DFT results

Cs$_{3}$N$_{2}$Br$_{9}$ (space group Imm2, orthorhombic) | HSE06 | theoretical electronic band gap 1.99 eV
BeGeP2 (space group I-42d) | DD-RSH-CAM with spin-orbit coupling | theoretical electronic band gap 1.66 eV
Mg9Ni4Al2O16 (space group P4/mmm) | PBEsol | theoretical electronic band gap 0.70 eV
MgLiCl$_{3}$ (space group R-3, rhombohedral) | r2SCAN0 | theoretical electronic band gap 8.38 eV
TlSb4F13 (space group I-4) | PBE | theoretical electronic band gap 4.73 eV
Co4BP3 (space group Pm) | r2SCAN | theoretical electronic band gap 0.00 eV
MnMoI6 (space group P312) | r2SCAN+U+rVV10 | theoretical electronic band gap 0.00 eV
AcLuS$_{3}$ (space group Cmcm, orthorhombic) | HSE06 | theoretical electronic band gap 1.75 eV
Sc$_{3}$CaO$_{5}$ (space group Cmcm, orthorhombic) | PBE | theoretical electronic band gap 0.00 eV
MgBr2 (space group P-3m1) | HSE06 | theoretical electronic band gap 5.58 eV [lab value: band gap 8.2 eV]
RbCdClF2 (space group P4mm) | HSE06 | theoretical electronic band gap 5.01 eV
rubidium tetrafluoroaluminate (RbAlF$_{4}$) (space group P4/mbm, tetragonal) | r2SCAN+rVV10 | theoretical electronic band gap 8.22 eV
tetragonal thallium monosulfide (space group I4/mcm, tetragonal) | HSE06 | theoretical electronic band gap 0.95 eV [lab value: band gap 0.96 eV (single crystal, thermal gap from intrinsic conductivity normal to the cleavage plane)]
Be$_{3}$CaSr$_{2}$Ge$_{3}$ (space group P-6m2, hexagonal) | r2SCAN | theoretical electronic band gap 0.00 eV
AgK$_{5}$O$_{2}$I$_{2}$ (space group Pbam, orthorhombic) | HSE06 | theoretical electronic band gap 3.18 eV
La3Au3Sb4 (space group I-43d) | G0W0 with spin-orbit coupling | theoretical electronic band gap 0.77 eV [lab value: band gap 0.15 eV (polycrystal, optical reflectivity)]
GaAlO3 (space group R-3) | an optimally tuned hybrid with spin-orbit coupling | theoretical electronic band gap 7.22 eV [lab value: GaAlO3 (alloy, R-3c): band gap 6.45 eV (film, XPS energy-loss onset)]
BeSrSi (space group P6$_{3}$/mmc, hexagonal) | PBE | theoretical electronic band gap 0.00 eV
InKOF$_{2}$ (space group P4/mmm, tetragonal) | HSE06 | theoretical electronic band gap 3.49 eV
Bi$_{2}$CsF$_{7}$ (space group P6$_{3}$/mmc, hexagonal) | PBE | theoretical electronic band gap 4.61 eV
BeSr$_{2}$P$_{2}$ (space group Cmc2$_{1}$, orthorhombic) | HSE06 | theoretical electronic band gap 0.26 eV
PtCs$_{4}$Cl$_{2}$ (space group I4/mmm, tetragonal) | r2SCAN+rVV10 | theoretical electronic band gap 1.80 eV
VRb$_{2}$O$_{3}$ (space group P2$_{1}$/m, monoclinic) | r2SCAN+U | theoretical electronic band gap 0.93 eV
Nb$_{2}$Na$_{5}$KO$_{8}$ (space group P1, triclinic) | r2SCAN | theoretical electronic band gap 4.49 eV
NaCuMnTe2 (space group P-6m2) | r2SCAN | theoretical electronic band gap 0.84 eV
cubic cesium lead trifluoride | DD-RSH-CAM with spin-orbit coupling | theoretical electronic band gap 4.57 eV
Ga$_{2}$InRb (space group Imm2, orthorhombic) | HSE06 | theoretical electronic band gap 0.51 eV
YAgTe$_{2}$ (space group P-42$_{1}$m, tetragonal) | HSE06 | theoretical electronic band gap 1.45 eV
NaPS$_{2}$ (space group Cm, monoclinic) | HSE06 | theoretical electronic band gap 1.32 eV
Hg$_{2}$SiO$_{4}$ (space group P4$_{2}$/n, tetragonal) | an optimally tuned hybrid with spin-orbit coupling | theoretical electronic band gap 5.88 eV
TiBa$_{2}$PoO$_{6}$ (space group Pmmn, orthorhombic) | HSE06 | theoretical electronic band gap 3.65 eV
Li2ZnO2 (space group Pm) | r2SCAN | theoretical electronic band gap 2.18 eV